## AsMnOZn (P4/nmm), up-down-up-down spin configuration
r2SCAN meta-GGA results
largest spin moment on one atom: 4.076 μB
energy relative to the parallel start: 7.769 meV per Mn atom

## antifluorite K2ReCl6 (Fm-3m)
SCAN results
remark: not the ground state
largest spin moment on one atom: 2.254 μB
experiment: ordered moment 2.6 μB (for Re, 4.2 K)

## CuGe₂O₅ (P1̄)
HSE06 hybrid DFT results
largest spin moment on one atom: 0.759 μB

## Cs2KTbCl6 (P4/mmm), P4/mmm order with 67% unlike pairs
r2SCAN50 results
largest spin moment on one atom: 6.015 μB

## H₆MnRb₃ (Fm3̄m)
r2SCAN meta-GGA results
largest spin moment on one atom: 2.274 μB
Poisson's ratio (Hill average): 0.323
longitudinal speed of sound in a polycrystal: 3.488 km/s
transverse speed of sound in a polycrystal: 1.784 km/s
elastic Debye temperature: 234.2 K

## C₄H₁₂Cl₂CoN₂₀ (P4nc), external pressure of 16 GPa
PBEsol+SOC results
largest spin moment on one atom: 0.813 μB
largest orbital moment on one atom, in size: 0.002 μB

## ClPrTe (P4/nmm)
HSE06 hybrid DFT results
largest spin moment on one atom: 1.917 μB

## O₂Rb₅RhS (P4/mmm)
DD-r2SCANH results
largest spin moment on one atom: 1.540 μB

## F₂MnS₆ (C2/m), (010)-plane biaxial strain: -3.6%, cell clamped out of plane
HSE06 hybrid DFT results
largest spin moment on one atom: 4.209 μB

## grattarolaite (Fe3PO7) (R3m)
WC results
remark: not the ground state
largest spin moment on one atom: 4.099 μB
experiment: ordered moment 4.14 μB (rhombohedral, for Fe, neutron powder diffraction)

## B₄UW (Cmmm)
DFT (PBEsol) results
remark: doubtful
largest spin moment on one atom: 0.510 μB

## CrSe₄Zn₂ (P4̄2m)
r2SCAN+rVV10 results
largest spin moment on one atom: 2.279 μB

## rutile-type CuF₂ (P4₂/mnm)
LAK results
remark: not the ground state
largest spin moment on one atom: 0.787 μB
experiment: CuF2 (P21/c): ordered moment 0.75 μB (for Cu, at 1.9 K, by neutron diffraction, on a powder)

## MnC₁₈N₅H₁₆O₄ (P1̄), under uniaxial strain of +4.5% in the [001] direction
HSE06 hybrid DFT results
largest spin moment on one atom: 3.438 μB

## CoMnS₄V (Cm), ↑↑ spin arrangement
MS-PBEl results
largest spin moment on one atom: 1.544 μB

## CrAsSe4 (C2/m), spins parallel
MVS results
largest spin moment on one atom: 2.914 μB

## ScBi2FeO6 (R-3), on the lattice of TiBi2FeO6
r2SCAN meta-GGA results
largest spin moment on one atom: 4.104 μB

## Pb2CoTeO6 (R-3), +3.6% uniaxial strain along [0001], other dimensions held
r2SCAN meta-GGA results
largest spin moment on one atom: 2.705 μB
energy relative to the unstrained cell: 10.52 meV/atom
uniaxial stress, positive in tension: 7.258 GPa
experiment: unstrained Pb2CoTeO6 (monoclinic ordered double perovskite, P21/c): ordered moment 2.43 μB (for Co, 5 K, neutron powder diffraction)

## β-O, (0001) biaxial strain, ε = -1%
DFT-LDA results
largest spin moment on one atom: 0.568 μB
energy relative to the unstrained cell: 0.218 meV/atom
mean in-plane stress, positive in tension: -0.259 GPa

## BrCrS (C2/m)
TPSSh results
largest spin moment on one atom: 3.054 μB
experiment: BrCrS (orthorhombic FeOCl-type, Pmmn): ordered moment 3.09 μB (for Cr, 1.8 K, neutron powder diffraction)

## AlNNd₂O₃ (I4mm)
PBEsol+SOC results
largest spin moment on one atom: 2.823 μB
largest orbital moment on one atom, in size: 1.993 μB

## Sc4CoCu3 (P4/mmm), -3.6% biaxial strain in the (001) plane
DFT (PBEsol) results
remark: doubtful
largest spin moment on one atom: 0.400 μB
energy relative to the unstrained cell: 16.42 meV/atom

## ErKO₂ (R3̄m), under uniaxial strain of +0.8% in the [0001] direction
DFT (PBEsol) results
remark: doubtful: the cells may be in different spin or electronic states, so their differences needn't come from the stated change
largest spin moment on one atom: 2.809 μB
energy relative to the unstrained cell: 0.416 meV/atom
uniaxial stress, positive in tension: 1.274 GPa

## LuOPV (Pmma), (100)-plane biaxial strain: +2%, cell clamped out of plane
DFT (PBEsol) results
largest spin moment on one atom: 1.690 μB
energy relative to the unstrained cell: 10.86 meV/atom
mean in-plane stress, positive in tension: 5.085 GPa